compound & space group & system & method & remark & result & measured \\
\hline
Pd5In & C2/m & - & optB88-vdW & - & density of states within about 0.2 eV of the Fermi level 0.871 states/eV per atom & - \\
Sn4Ge10SiC & P1 & -1.5% biaxial strain in the (001) plane & GFN1-xTB (tight binding) & - & volume 23.3 Å³ per atom & - \\
InAlCo₄Fe₂ & P4/nmm & - & SevenNet-l3i5 (machine-learned potential) & - & elastic constant C44 90.63 GPa; Poisson's ratio (Hill average) 0.367; longitudinal speed of sound in a polycrystal 5.826 km/s; transverse speed of sound in a polycrystal 2.667 km/s; elastic Debye temperature 385.8 K & - \\
PdNb₅TiTa & Immm & - & HSE06 hybrid DFT & doubtful: it includes the strain energy of another functional's geometry & formation energy -0.04 eV per atom & - \\
Na2BaSrB2O6 & Cm & +2% biaxial strain in the (100) plane & HSE06 hybrid DFT & - & volume 13.3 Å³ per atom & - \\
Co₈Ti & I4/mmm & -1.6% uniaxial strain along [001] & MEAM (force field) & - & energy relative to the unstrained cell 1.250 meV/atom; uniaxial stress, positive in tension -2.202 GPa & - \\
rhombohedral double perovskite MnLa₂NiO₆ & - & - & optPBE-vdW & - & magnetic moment 0.50 μB per atom & MnLa2NiO6 (double perovskite, P21/c): saturation moment per atom = 0.496 μB (ceramic, low temperature) \\
Al₄Ru₅Nb & P4/mmm & - & PET-OMat-S (machine-learned potential) & - & volume 14.1 Å³ per atom & - \\
MnFe3Si4 & R3 & -1.6% biaxial strain in the (0001) plane & PBEsol+DMFT & - & largest lasting moment of a d shell in the paramagnet 0.544 μB; largest instantaneous moment of a d shell 1.872 μB; mass enhancement of the quasiparticles 1.467 & - \\
In2Ga5PSb6 & R3m & - & r2SCAN meta-GGA & - & volume 29.4 Å³ per atom & - \\
6R-TaSe₂ & - & +1% uniaxial strain along [11-20] & HSE06+D3(BJ) & - & volume 20.3 Å³ per atom & unstrained TaSe2 (P63/mmc): volume = 21.58 Å³/atom (diffraction) \\
PbAu2GeO4 & I222 & - & r2SCAN meta-GGA & - & density 9.284 g/cm³; mean distance to the nearest neighbour 1.958 Å; lattice constant a 5.667 Å; lattice constant b 6.645 Å; lattice constant c 7.008 Å; mean distance from the Au site to its 4 nearest neighbours 2.439 Å & - \\